AuPt$_{2}$ [P$\bar{3}$m1] / r2SCAN / volumetric mass density 20.31 g/cm3 / mean nearest-neighbour (NN) spacing 2.806 Å / length of lattice vector a 2.806 Å / lattice parameter c 7.039 Å / ⟨d⟩ from the Au site to its 12 NNs 2.840 Å
ordered RuGa$_{0.5}$Al$_{0.5}$ [Fm$\bar{3}$m] / r2SCAN / volumetric mass density 9.283 g/cm3 / mean nearest-neighbour (NN) spacing 2.589 Å / length of lattice vector a 5.980 Å / ⟨d⟩ from the Ru site to its 8 NNs 2.589 Å
TiMoAlN [P$\bar{6}$m2] / r2SCAN / volumetric mass density 5.889 g/cm3 / mean nearest-neighbour (NN) spacing 2.256 Å / length of lattice vector a 2.979 Å / lattice parameter c 13.56 Å / ⟨d⟩ from the Mo site to its 3 NNs 2.119 Å
Heusler ScCu$_{2}$In, +2% biaxial strain in the (001) plane / r2SCAN / volumetric mass density 7.274 g/cm3 / mean nearest-neighbour (NN) spacing 2.772 Å / shortest In–neighbor distance in the first coordination shell 2.772 Å / longest In bond length in the first coordination shell 2.772 Å / out-of-plane strain normal to (001) -2.203 %
copper thiophosphate [P$\bar{4}$3m] / r2SCAN / volumetric mass density 4.230 g/cm3 / mean nearest-neighbour (NN) spacing 2.171 Å / length of lattice vector a 5.159 Å / ⟨d⟩ from the S site to its 4 NNs 2.236 Å
magnesium peroxide [Cmcm] / PBEsol / volumetric mass density 3.049 g/cm3 / mean nearest-neighbour (NN) spacing 1.708 Å / length of lattice vector a 4.027 Å / b-axis lattice constant 7.356 Å / lattice parameter c 4.140 Å / ⟨d⟩ from the Mg site to its 8 NNs 2.163 Å [measured: MgO2 (Pa-3): density = 3.3 g/cm³]
CsAuC$_{2}$ [P4$_{2}$/mmc] / r2SCAN / volumetric mass density 4.930 g/cm3 / mean nearest-neighbour (NN) spacing 1.979 Å / length of lattice vector a 5.181 Å / lattice parameter c 8.881 Å / ⟨d⟩ from the Au site to its 2 NNs 1.971 Å
ordered Sn$_{0.25}$Si$_{0.5}$Ge$_{0.25}$ [Cm] / r2SCAN / volumetric mass density 4.259 g/cm3 / mean nearest-neighbour (NN) spacing 2.433 Å / length of lattice vector a 15.20 Å / b-axis lattice constant 4.058 Å / lattice parameter c 7.061 Å / β angle of the conventional unit cell 117.6 deg
GaSCl [R3m] / r²SCAN+D3(BJ) / volumetric mass density 3.277 g/cm3 / mean nearest-neighbour (NN) spacing 2.187 Å / length of lattice vector a 3.629 Å / ⟨d⟩ from the Ga site to its 4 NNs 2.267 Å
calcium metasilicate [Cmcm] / r2SCAN / volumetric mass density 4.127 g/cm3 / mean nearest-neighbour (NN) spacing 1.916 Å / length of lattice vector a 2.783 Å / b-axis lattice constant 9.815 Å / lattice parameter c 6.845 Å / ⟨d⟩ from the Si site to its 6 NNs 1.823 Å [measured: CaSiO3 (phase not stated): density = 2.915 g/cm³ (293 K)]
PbSiGe$_{2}$ [C2/m] / r2SCAN / volumetric mass density 6.057 g/cm3 / mean nearest-neighbour (NN) spacing 2.484 Å / length of lattice vector a 13.98 Å / b-axis lattice constant 4.146 Å / lattice parameter c 7.300 Å / β angle of the conventional unit cell 99.51 deg
Cu$_{2}$AsTe [P$\bar{6}$m2] / r2SCAN / volumetric mass density 7.555 g/cm3 / mean nearest-neighbour (NN) spacing 2.545 Å / length of lattice vector a 4.004 Å / lattice parameter c 5.219 Å / ⟨d⟩ from the Cu site to its 8 NNs 2.644 Å
Li2InGaSe4 [I-42m] / r2SCAN / volumetric mass density 4.352 g/cm3 / mean nearest-neighbour (NN) spacing 2.470 Å / length of lattice vector a 5.708 Å / lattice parameter c 12.05 Å / ⟨d⟩ from the Li site to its 4 NNs 2.524 Å
silver lanthanum tungstate [I$\bar{4}$] / HSE06 / volumetric mass density 7.204 g/cm3 / mean nearest-neighbour (NN) spacing 1.905 Å / length of lattice vector a 5.419 Å / lattice parameter c 11.65 Å / average distance from W to its 4 nearest neighbors 1.779 Å
Nb2S5 [Fdd2] / PBEsol (remark: doubtful) / volumetric mass density 2.945 g/cm3
ScRh$_{2}$PtB [P4/mmm] / r2SCAN / volumetric mass density 10.80 g/cm3 / mean nearest-neighbour (NN) spacing 2.234 Å / length of lattice vector a 4.127 Å / lattice parameter c 4.124 Å / ⟨d⟩ from the Pt site to its 2 NNs 2.062 Å
ordered In$_{0.75}$Ga$_{0.25}$Sb$_{0.25}$P$_{0.25}$As$_{0.5}$ [Cm] / r2SCAN / volumetric mass density 5.340 g/cm3 / mean nearest-neighbour (NN) spacing 2.554 Å / length of lattice vector a 14.20 Å / b-axis lattice constant 4.282 Å / lattice parameter c 7.440 Å / β angle of the conventional unit cell 99.78 deg
SrCaSn [Pnma] / HSE06 / volumetric mass density 3.869 g/cm3 / mean nearest-neighbour (NN) spacing 3.296 Å / length of lattice vector a 8.469 Å / b-axis lattice constant 5.173 Å / lattice parameter c 9.656 Å / average distance from Sr to its 16 nearest neighbors 3.994 Å [measured: a = 8.421, b = 5.168, c = 9.685 Å (single crystal, single-crystal X-ray diffraction, on the paper's own axes)]
Cs$_{2}$HgPbCl$_{6}$ [Fm$\bar{3}$m] / HSE06 / volumetric mass density 4.390 g/cm3 / mean nearest-neighbour (NN) spacing 2.935 Å / length of lattice vector a 11.03 Å / ⟨d⟩ from the Hg site to its 6 NNs 2.673 Å
SnPbTi2O6 [I4mm] / r2SCAN / volumetric mass density 6.437 g/cm3 / mean nearest-neighbour (NN) spacing 1.962 Å / length of lattice vector a 5.401 Å / average distance from Pb to its 8 nearest neighbors 2.649 Å / average distance from Sn to its 8 nearest neighbors 2.592 Å
HfMo3S5Te3 [P3m1] / r²SCAN+D3(BJ) / volumetric mass density 6.617 g/cm3 / mean nearest-neighbour (NN) spacing 2.527 Å / length of lattice vector a 3.344 Å / lattice parameter c 26.16 Å / ⟨d⟩ from the Hf site to its 3 NNs 2.464 Å
TaTi$_{5}$C$_{6}$ [P$\bar{3}$m1] / r2SCAN / volumetric mass density 6.604 g/cm3 / mean nearest-neighbour (NN) spacing 2.168 Å / length of lattice vector a 3.082 Å / lattice parameter c 15.05 Å / ⟨d⟩ from the Ta site to its 6 NNs 2.196 Å
CdCu2ZnO4 [P-42m] / PBEsol / volumetric mass density 6.680 g/cm3 / mean nearest-neighbour (NN) spacing 1.983 Å / length of lattice vector a 5.153 Å / lattice parameter c 3.454 Å / average distance from Cd to its 4 nearest neighbors 2.201 Å / average distance from Cu to its 4 nearest neighbors 1.940 Å
Ti$_{3}$N$_{2}$ [R3m] / r2SCAN / volumetric mass density 5.062 g/cm3 / mean nearest-neighbour (NN) spacing 2.065 Å / length of lattice vector a 2.990 Å / lattice parameter c 21.82 Å / avg. 1NN shell distance (Ti site) 2.105 Å
LaPtGa$_{3}$ [I4mm] / r2SCAN / volumetric mass density 8.997 g/cm3 / mean nearest-neighbour (NN) spacing 2.636 Å / length of lattice vector a 4.364 Å / lattice parameter c 10.53 Å / avg. 1NN shell distance (Ga site) 2.614 Å
Ti$_{4}$WIn$_{3}$ [P4/mmm] / r2SCAN / volumetric mass density 8.157 g/cm3 / mean nearest-neighbour (NN) spacing 2.851 Å / length of lattice vector a 3.220 Å / lattice parameter c 14.13 Å / ⟨d⟩ from the In site to its 14 NNs 3.123 Å
LaY$_{3}$C$_{8}$ [Immm] / r2SCAN / volumetric mass density 4.701 g/cm3 / mean nearest-neighbour (NN) spacing 1.694 Å / length of lattice vector a 5.318 Å / b-axis lattice constant 6.288 Å / lattice parameter c 10.60 Å / average distance from Y to its 10 nearest neighbors 2.674 Å
HfTi$_{2}$Pt$_{4}$As$_{4}$ [I$\bar{4}$2m] / r2SCAN / volumetric mass density 10.49 g/cm3 / mean nearest-neighbour (NN) spacing 2.556 Å / length of lattice vector a 6.042 Å / lattice parameter c 11.75 Å / avg. 1NN shell distance (As site) 2.723 Å
BaSe2 [I4/mcm] / HSE06 / volumetric mass density 5.186 g/cm3 / mean nearest-neighbour (NN) spacing 2.718 Å / length of lattice vector a 6.652 Å / lattice parameter c 8.549 Å / ⟨d⟩ from the Ba site to its 8 NNs 3.382 Å [measured: BaSe2 (ThC2 type, C2/c): density = 4.94 g/cm³ (X-ray diffraction)]
CsYBiH [P3m1] / r2SCAN / volumetric mass density 4.623 g/cm3 / mean nearest-neighbour (NN) spacing 2.575 Å / length of lattice vector a 5.078 Å / lattice parameter c 6.945 Å / avg. 1NN shell distance (Y site) 2.061 Å
Al$_{2}$In$_{2}$N$_{2}$PAs [Pmm2] / r2SCAN / volumetric mass density 4.880 g/cm3 / mean nearest-neighbour (NN) spacing 2.143 Å / length of lattice vector a 3.826 Å / b-axis lattice constant 7.103 Å / lattice parameter c 5.227 Å / average distance from In to its 2 nearest neighbors 2.248 Å
Zr$_{3}$Al [P6$_{3}$/mmc] / r2SCAN / volumetric mass density 5.921 g/cm3 / mean nearest-neighbour (NN) spacing 3.015 Å / length of lattice vector a 6.203 Å / lattice parameter c 5.062 Å / ⟨d⟩ from the Al site to its 12 NNs 3.084 Å [measured: Zr3Al (Pm-3m): density = 5.971 g/cm³ (X-ray density)]